Calculated properties

compound	symmetry	case	method	remark	result	experimental value
SrYAlGa3	R3m	-	SevenNet-l3i5 (machine-learned potential)	-	formation energy per atom -0.46 eV atom⁻¹	-
ZrCu$_{2}$Ga$_{2}$	I4/mmm, #139	-	HSE06	-	formation energy per atom -0.35 eV atom⁻¹	-
La$_{3}$Ti$_{3}$Al$_{2}$C$_{2}$	Fmmm, #69	-	OFR2	-	theoretical bandgap 0.00 eV	-
Mn$_{5}$Os	Cmmm, #65	-	LDA	doubtful: the run may have ended in a false, metastable or unconverged electronic or spin state	magnetization M 0.00 μ_B/atom	-
molybdenum diarsenide	P-6m2, #187	-	r²SCAN	-	D$_{calc}$ 7.150 g/cc; mean NN distance 2.454 Å; lattice parameter a 3.476 Å; length of lattice vector c 5.456 Å; average distance from the Mo site to its 6 nearest neighbors 2.515 Å	-
Zn$_{5}$S$_{4}$Te	I-4, #82	-	HSE06	-	theoretical bandgap 2.96 eV	-
Cu4Sn	I4/m	-	MACE-MPA-0 (machine-learned potential)	-	cell volume per atom 13.9 Å³/atom	-
Cd5SSe2Te2	R3m	-	r²SCAN	-	D$_{calc}$ 6.855 g/cc; mean NN distance 2.875 Å; lattice parameter a 4.091 Å; length of lattice vector c 50.51 Å; average distance from the Cd site to its 6 nearest neighbors 2.903 Å	-
Ca$_{2}$NiSbO$_{6}$	Fm-3m, #225	-	BLYP	-	cell volume per atom 12.3 Å³/atom	-
C54 titanium digermanide	-	+0.5% biaxial strain parallel to (001)	HSE03	-	cell volume per atom 15.8 Å³/atom	unstrained TiGe2 (Fddd): volume = 15.97 Å³/atom (diffraction)
AuBiTe2	R-3m	-	PBEsol	-	wavenumber of the lowest-lying optical phonon at the Brillouin zone centre (negative if imaginary) 64.19 1/cm	-
Pd$_{3}$CuGa$_{2}$	P4/mmm, #123	-	HSE12s	doubtful: the cell is unstable against strain in DFT	bulk elastic modulus 150 GPa	-
MgAl2HfN4	P2/m	-	PBEsol	-	effective mass of electrons 0.33 m_e	-
Pt$_{2}$Ni$_{2}$CuRu$_{3}$	Fmmm, #69	-	PBEsol	-	maximum distance from Ru to its first-shell neighbors 2.659 Å	-
Cs$_{4}$Cu$_{4}$Te$_{3}$Se	Cm, #8	-	PBEsol+D3	-	cell volume per atom 37.8 Å³/atom	-
Y$_{3}$Ga	Pm-3m, #221	-	LDA	-	density of states N(E) averaged over approximately E$_{F}$ ± 0.2 eV 1.164 states/eV per atom; ⟨v$_{F}$⟩ 3.003 10⁵ m/s	-